Calculated properties

α-PbO2-type GeO2 [Pbcn] by PBE => volume per atom 10 Å³ per atom [lab value: GeO2 (P42/mnm): volume 9.26 Å³/atom (diffraction)]
Ba2SnPbO6 [I4/m], (100) surface, 11.8 Å film by rVV10 => EA 5.8 eV
AuCu3-type ScIn3 [Pm-3m], (111) surface, 5.1 Å film by PBE => vacuum work function 3.8 eV
perovskite lanthanum lutetium oxide, (001) facet, t_film = 5.8 Å by PBE => average nearest-neighbour interatomic distance 2.175 angstrom, geometric slab thickness excluding atomic radii 4.524 angstrom, shortest nearest-neighbor distance 2.093 angstrom
SnSi₂O₆ [C222] by PBEsol => volume per atom 16 Å³ per atom
GeSiC [P3m1], (11-20) surface, 8.3 Å film by PBE => average nearest-neighbour interatomic distance 1.939 angstrom, geometric slab thickness excluding atomic radii 9.215 angstrom, shortest nearest-neighbor distance 1.826 angstrom
PbSnTe₂ [P4/mmm] by r2SCAN => lattice parameter along the a axis 4.567 angstrom, c-axis lattice parameter 6.459 angstrom, density ρ 7.163 g/cm3, average nearest-neighbour interatomic distance 3.229 angstrom, shortest nearest-neighbor distance 3.229 angstrom
PdNi₃ [P4/mmm] by LDA (remark: doubtful: the average over energy may be far from the value at the Fermi level itself, and can even change the other way) => spin polarisation in the vicinity of the Fermi level -61.94 %